Computed values

[GGA-PBE] tetragonal Sc₃AlN₄ in I4/mmm, no. 139: hole effective mass (harmonic mean over directions) = 0.321 m0
[r²SCAN] zinc-blende boron arsenide, +3% biaxial strain in the (001) plane: hole effective mass (harmonic mean over directions) = 0.202 m0, elastic strain energy = 22.91 meV per atom, mean in-plane normal stress in the tension-positive convention = 8.772 GPa
[optB88-vdW] trigonal Y₂InN₃ in P3̄m1, no. 164, on the lattice of Sc2InN3: hole effective mass (harmonic mean over directions) = 0.418 m0
[PBE+D3(BJ)+SOC] cubic barium stannate, at 20 GPa (remark: doubtful): hole effective mass (harmonic mean over directions) = 0.928 m0
[GLLB-SC] rutile SnO2 in P42/mnm, at 8 GPa: hole effective mass (harmonic mean over directions) = 1.701 m0
[GGA-PBEsol] trigonal CaMg₂Bi₂ in P3̄m1, no. 164: hole effective mass (harmonic mean over directions) = 0.093 m0; vs experimental value: hole mass 0.46 m_e (single crystal, density-of-states mass from room-temperature Seebeck and Hall data)
[GGA-PBE] c-boron phosphide, at 10 GPa: hole effective mass (harmonic mean over directions) = 0.282 m0, polycrystalline shear modulus in the Voigt-Reuss-Hill approximation = 175.0 GPa, E_VRH = 405.8 GPa, stiffness matrix element C11 = 384.5 GPa, stiffness matrix element C12 = 105.5 GPa; vs experimental value: BP (F-43m) at ambient pressure: shear modulus 136 GPa, Young's modulus 324 GPa; BP (zincblende, F-43m) at ambient pressure: C11 315 GPa, C12 100 GPa (298 K, Brillouin scattering)
[mBJ] antifluorite lithium telluride, +2.4% uniaxial strain along [111]: hole effective mass (harmonic mean over directions) = 0.594 m0
[GGA-PBEsol] trigonal BAl₂PAs₂ in P3m1, no. 156: hole effective mass (harmonic mean over directions) = 0.242 m0, polycrystalline shear modulus in the Voigt-Reuss-Hill approximation = 51.37 GPa, E_VRH = 129.1 GPa, stiffness matrix element C11 = 155.5 GPa, stiffness matrix element C12 = 48.36 GPa
[r2SCAN+SOC] InB2N2P in P3m1: hole effective mass (harmonic mean over directions) = 0.353 m0
[r2SCAN+D4] Al2PSb in P3m1: hole effective mass (harmonic mean over directions) = 0.281 m0
[GGA-PBEsol] tetragonal Cd₂SSe in P4̄m2, no. 115, -2.4% biaxial strain in the (001) plane: hole effective mass (harmonic mean over directions) = 0.178 m0, polycrystalline shear modulus in the Voigt-Reuss-Hill approximation = 15.38 GPa, E_VRH = 42.51 GPa, stiffness matrix element C11 = 85.26 GPa, stiffness matrix element C12 = 37.26 GPa
[GGA-PBE] tetragonal lead bromochloride (PbBrCl) in P4/nmm, no. 129: hole effective mass (harmonic mean over directions) = 0.706 m0
[GGA-PBEsol] sodium chloride (NaCl), at 8 GPa: hole effective mass (harmonic mean over directions) = 1.032 m0
[GLLB-SC] rock-salt calcium selenide: hole effective mass (harmonic mean over directions) = 0.476 m0
[GGA-PBE] zinc-blende ZnS in F-43m, +3% biaxial strain in the (001) plane: hole effective mass (harmonic mean over directions) = 0.367 m0, elastic strain energy = 9.470 meV per atom, mean in-plane normal stress in the tension-positive convention = 2.435 GPa; vs experimental value: unstrained ZnS (zincblende, F-43m): hole mass 0.59 m_e (300 K)
[GGA-PBEsol] rhombohedral B₂AsSb in R3m, no. 160, +3% uniaxial strain along [0001]: hole effective mass (harmonic mean over directions) = 0.229 m0, polycrystalline shear modulus in the Voigt-Reuss-Hill approximation = 97.76 GPa, E_VRH = 224.9 GPa, stiffness matrix element C11 = 256.3 GPa, stiffness matrix element C12 = 47.15 GPa
[GGA-PBEsol] layered perovskite strontium orthotitanate: hole effective mass (harmonic mean over directions) = 1.435 m0
[r²SCAN] cubic cadmium fluoride, +0.8% biaxial strain in the (001) plane (remark: doubtful): hole effective mass (harmonic mean over directions) = 2.707 m0
[mBJ] rhombohedral zinc germanium nitride (ZnGeN₂) in R3̄m, no. 166: hole effective mass (harmonic mean over directions) = 0.713 m0
[GGA-PBEsol] indium phosphide (InP), +2.4% uniaxial strain along [110], other dimensions held: hole effective mass (harmonic mean over directions) = 0.090 m0, elastic strain energy = 4.849 meV per atom, tension-positive uniaxial stress = 2.668 GPa; vs experimental value: unstrained InP (F-43m): hole mass 0.4 m_e (298 K)
[SCAN] zinc-blende cadmium selenide in F4̄3m, no. 216: hole effective mass (harmonic mean over directions) = 0.210 m0; vs experimental value: CdSe (P63mc): hole mass 0.6 m_e
[vdW-DF-C09] tetragonal Sr₂ZnN₂ in I4/mmm, no. 139, +1.5% biaxial strain in the (001) plane (remark: doubtful): hole effective mass (harmonic mean over directions) = 0.769 m0
[GGA-PBE] 3C-silicon carbide, +3% biaxial strain in the (110) plane: hole effective mass (harmonic mean over directions) = 0.489 m0, elastic strain energy = 29.27 meV per atom, mean in-plane normal stress in the tension-positive convention = 14.75 GPa; vs experimental value: unstrained SiC (3C, F-43m): hole mass 0.45 m_e
[PW91] rhombohedral TiSiC₂ in R3m, no. 160: hole effective mass (harmonic mean over directions) = 1.405 m0
[PBEsol+D3] defect chalcopyrite cadmium gallium selenide in I4̄, no. 82, on the lattice of CdAl2Se4: hole effective mass (harmonic mean over directions) = 0.291 m0
[GGA-PBEsol] trigonal ScAgSe₂ in P3̄m1, no. 164, +1.5% biaxial strain in the (0001) plane, other dimensions held: hole effective mass (harmonic mean over directions) = 0.243 m0, elastic strain energy = 4.607 meV per atom, mean in-plane normal stress in the tension-positive convention = 2.368 GPa
[r2SCAN+rVV10] BaAg2S2 in I4/mmm: hole effective mass (harmonic mean over directions) = 0.953 m0
[GGA-PBEsol] trigonal BaMg₂Sb₂ in P3̄m1, no. 164: hole effective mass (harmonic mean over directions) = 0.224 m0
[SCAN] rhombohedral NaNbN₂ in R3̄m, no. 166: hole effective mass (harmonic mean over directions) = 0.352 m0
[mBJ] zinc-blende SiGe in F4̄3m, no. 216, at 0.5 GPa: hole effective mass (harmonic mean over directions) = 0.190 m0
[GGA-PBEsol] tetragonal GaAlP₂ in P4̄m2, no. 115, +3.6% biaxial strain in the (110) plane: hole effective mass (harmonic mean over directions) = 0.246 m0, polycrystalline shear modulus in the Voigt-Reuss-Hill approximation = 47.36 GPa, E_VRH = 117.0 GPa, elastic strain energy = 19.64 meV per atom, Voigt-Reuss-Hill Poisson ratio ν_VRH = 0.235